crystal, symmetry, case, functional, remark, effective mass of electrons [m0], experiment
SnSi7C8, R3m, -, r²SCAN, -, 0.54, -
AgSbS2, "Pnma, orthorhombic", "+1% biaxial strain in (010), no Poisson relaxation", HSE, -, 0.37, -
Cd2Pb4O4BrCl3, "P1, triclinic", +1.5% isotropic strain within the (010) plane, HSE, -, 0.46, -
Sn4HfSe10, "P-3m1, trigonal", -, EV93, -, 0.51, -
VCs3O4, "Imm2, orthorhombic", -, HLE17, -, 3.27, -
InAlSe2, I-42d, at 0.5 GPa, GLLB-SC, -, 0.37, -
Ga5N3As2, "C2, monoclinic", -, r²SCAN+D3(BJ)-ATM+SOC, -, 0.09, -
Xe, "Im-3m, cubic", +3.6% [001]/[110] shear strain, LDA, -, 0.33, -
Ag2ZnSiO4, Pc, -0.8% biaxial strain in the (001) plane, GGA-PBEsol, -, 0.31, -
LiAgIn2Se4, I-4, -, r²SCAN+D3(BJ), -, 0.16, -
LiICl2, P63/mmc, -, LDA, doubtful: the gap is so narrow that the bands may be inverted, 0.48, -
In2HfF8, "C2/m, monoclinic", -, MGGAC, doubtful, 0.94, -
Cu2O, "Pn-3m, cubic", -, r²SCAN, -, 0.94, electron mass 0.99 m_e (cuprite)
Cs2KYBr6, Fm-3m, "+3.6% biaxial strain in the (001) plane, other dimensions held", r²SCAN, doubtful: the result may have an error that comes from the set-up or the analysis, 0.88, -
ZrSrSbPO8, "Cm, monoclinic", lattice parameters set to SrZrSbAsO8 values, HSE, -, 0.83, -
Co2Nb2SiGe, "P-4m2, tetragonal", uniaxially strained by -2.4% along [001], MS-PBEl, -, 0.22, -
C8H6N2S6, "P2_1/c, monoclinic", -, LDA, -, 0.96, -
CBrN, R3m, -, HSE06+D3, -, 0.82, -
ordered Mg0.75Cd0.25F2, "Cmmm, orthorhombic", -1.5% isotropic strain within the (100) plane, r²SCAN, -, 0.58, -
KB2BiO6, R-3, -, TASK, -, 1.34, -
InCa2BaO4F, "I4/mcm, tetragonal", -, GGA-PBEsol, -, 0.45, -
KHCl2, R-3m, -, LDA, -, 0.49, -
MgTe, F-43m, -, GGA-PBEsol, -, 0.16, -
C20H28S4, "P-1, triclinic", -, r²SCAN+D3(BJ), doubtful: the cell isn't fully relaxed, 1.38, -
Sr2S3, "P-1, triclinic", -, optB88-vdW, doubtful, 0.44, -
AlIn4P4As, "R3m, rhombohedral", -, r²SCAN, -, 0.09, -
Sr2AgO2Br, R-3m, -, SCAN, -, 0.60, -
Y4In3BN8, "P3m1, trigonal", -, HSE, -, 0.15, -
Ta2SrPb3O9, "P-3m1, trigonal", -, TPSS, doubtful, 0.51, -
C5H12Cl2N2Pd, P212121, at 1.5 GPa, rVV10, doubtful, 5.73, -
15R-ZnS, R3m, -, HSE, -, 0.20, ZnS (hexagonal (C6v)): electron mass 0.28 m_e (single crystal)
β-PbO, "Pbcm, orthorhombic", -, rev-vdW-DF2, -, 0.33, -